Q: What does DFT-r2SCAN give for AlSnO3 (P-31m)?
A: The bulk modulus K is 117 GPa.

Task: estimate the DFT-PBEsol result for CeNi (Pm-3m).
Answer: v_L (polycrystal) 3.288 km s⁻¹, aggregate shear-wave velocity V_S 0.707 km s⁻¹ and elastic-constant Debye temperature T_D 90.52 K

Task: estimate the MACE-MPA-0 (machine-learned potential) result for MnHg3Se4 (P-43m) (under biaxial strain of -0.5% in the (111) plane).
Answer: volume 29.5 Å³/atom

Q: What does SG4 give for Ti15Ru (Pm-3m)?
A: The volume is 16.3 Å³/atom.

Q: What does DFT-HSE06 give for Ba2LaIrO6 (C2/m) (under biaxial strain of -0.5% in the (001) plane)?
A: The net spin moment is 0.20 Bohr magnetons per atom.

Task: estimate the DFT-PBEsol result for CoAuInSb (Pmn21).
Answer: volume 19.3 Å³/atom

Task: estimate the MACE-MPA-0 (machine-learned potential) result for fcc Fe (Fm-3m) (-1.5% uniaxial strain along [110]).
Answer: volume 10.2 Å³/atom
When unstrained Fe (Fm-3m) is measured, the volume is 11.58 Å³/atom (diffraction).

Q: What does DFT-r2SCAN give for AgInTe2 (Pna2_1)?
A: The photon energy at which the absorption coefficient reaches 10 μm⁻¹ is 1.878 eV, the optical reflectivity at a wavelength of 589 nm is 32.83 %, the index of refraction at 589 nm is 3.435, the optical extinction coefficient at a wavelength of 589 nm is 0.887, the index of refraction at 193 nm is 1.317 and the optical extinction coefficient at a wavelength of 193 nm is 2.024.
Experimentally, AgInTe2 (chalcopyrite, I-42d) has a refractive index of 3.4.